cubic CdSe (#216) was studied in MS2, where its isotropic shear modulus equals 14.9 GPa, its E (polycrystalline average) equals 40.8 GPa, its polycrystalline Poisson's ratio ν equals 0.367, its single-crystal elastic constant C11 equals 62.6 GPa, its single-crystal elastic constant C12 equals 45.6 GPa and its single-crystal elastic constant C13 equals 45.6 GPa. Experiment gives CdSe (F-43m) a Young's modulus of 53 GPa (film, on GaSb (211)B substrate, nanoindentation). Experiment gives CdSe (P63mc) a shear modulus of 15 GPa (polycrystal, 298 K) and a Poisson's ratio of 0.38 (polycrystal, 295 K, from pulse-echo speeds of sound).

P-phase NbNaO3 (r2SCAN-optimized structure) was studied in G0W0@r²SCAN, plus r²SCAN's shift by spin-orbit coupling, where its calculated band gap equals 4.2 eV. Experimentally, it has a band gap of 3.28 eV (approximate).

Within AM05, fluorite-type LaH2 (Fm-3m) is found to have a heat of formation of -0.6 eV per atom. In experiments on LaH2 (Fm-3m), the formation enthalpy is -48.3 kcal/mol (298 K).

Within revTPSS, bismuthinite (Bi2S3) (Pnma) (remark: without LO-TO splitting) is found to have a maximum zone-center phonon frequency (no LO-TO splitting) of 293 1/cm.